* S<sub>5</sub>Se<sub>3</sub>Sn<sub>2</sub>TiV [Pm]: MS-PBEl total magnetic moment per atom 0.11 μB per atom
* CuNa<sub>6</sub>S<sub>4</sub> [P6<sub>3</sub>mc]: r2SCAN meta-GGA total magnetic moment per atom 0.09 μB per atom
* Co<sub>3</sub>FeNi<sub>2</sub> [Cmmm]: DFT (PBEsol) total magnetic moment per atom 1.44 μB per atom
* IrNi<sub>5</sub> [P-62m], at 16 GPa: HSE06 hybrid DFT (remark: doubtful: the cells may be in different spin or electronic states, so their differences needn't come from the stated change) total magnetic moment per atom 0.82 μB per atom
* Ca<sub>2</sub>Cr<sub>2</sub>Cu<sub>2</sub>S<sub>5</sub>Te [Pm]: PBEsol+SOC total magnetic moment per atom 0.50 μB per atom
* Co<sub>5</sub>Si [Cmmm], spins ferromagnetic: r2SCAN meta-GGA total magnetic moment per atom 1.24 μB per atom
* AlB<sub>2</sub>Fe<sub>2</sub> MAB phase, spins up-up-down: DFT (PBEsol) total magnetic moment per atom 0.21 μB per atom [measured: AlB2Fe2 (orthorhombic AlB2Fe2 type, Cmmm): saturation moment per atom 0.5 μB (powder, SQUID magnetometry)]
* AlCo<sub>6</sub>Sn<sub>5</sub> [Cmmm], spins ferromagnetic: DFT-LDA total magnetic moment per atom 0.24 μB per atom
* As<sub>2</sub>MnMo [Pmn2<sub>1</sub>], spins up-down-up-down: DFT (PBEsol) total magnetic moment per atom 0.00 μB per atom
* Ag<sub>2</sub>AsMn<sub>2</sub>S<sub>6</sub> [C2/m], C2/m order with 67% unlike pairs: DFT (PBEsol) (remark: not the ground state) total magnetic moment per atom 0.29 μB per atom
* Co<sub>2</sub>FeGe [P4/mmm]: PBEsol+SOC total magnetic moment per atom 1.30 μB per atom [measured: Co2FeGe (Fm-3m): net moment 1.44 μB/atom]
* HfSe<sub>6</sub>VZr [R3]: rev-vdW-DF2 total magnetic moment per atom 0.13 μB per atom
* BaLaMn2S5 [P4/mmm]: vdW-DF-cx total magnetic moment per atom 0.93 μB per atom
* C<sub>14</sub>H<sub>16</sub>Cu<sub>2</sub>N<sub>8</sub>S<sub>4</sub> [P-1], at 1 GPa: HSE06+D3(BJ) total magnetic moment per atom 0.05 μB per atom
* CoNi<sub>2</sub>Pd<sub>2</sub> [I4mm]: DFT (PBEsol) total magnetic moment per atom 0.76 μB per atom
* HgO<sub>10</sub>V<sub>4</sub> [Amm2], on the lattice of V4ZnO10: DFT (PBEsol) total magnetic moment per atom 0.13 μB per atom
* FeTaTe<sub>2</sub> [P3m1], spins up-up-down: MVS total magnetic moment per atom 0.13 μB per atom
* CoCu<sub>2</sub>Pt<sub>2</sub> [P-3m1], +2.4% uniaxial strain along [0001]: r2SCAN meta-GGA total magnetic moment per atom 0.47 μB per atom
* Co<sub>5</sub>Cu<sub>2</sub>Ru [Immm], +4.5% shear strain between [001] and [100]: DFT (PBEsol) total magnetic moment per atom 1.03 μB per atom
* Al<sub>5</sub>Co<sub>3</sub>GeNi<sub>3</sub> [Cmm2]: DFT (PBEsol) total magnetic moment per atom 0.13 μB per atom
* Ca2CrVO6 [C2/m], on the lattice of Ca2CrTaO6: HSE06 hybrid DFT total magnetic moment per atom 0.30 μB per atom
* Pd5Ni4 [C2/m]: DFT (PBEsol) (remark: doubtful) total magnetic moment per atom 0.50 μB per atom
* Al<sub>8</sub>Fe<sub>9</sub>In<sub>4</sub> [P1], +2.25% biaxial strain in the (100) plane, other dimensions held: DFT (PBEsol) total magnetic moment per atom 0.78 μB per atom
* NiPt<sub>2</sub> [P-3m1]: r2SCAN+SOC total magnetic moment per atom 0.56 μB per atom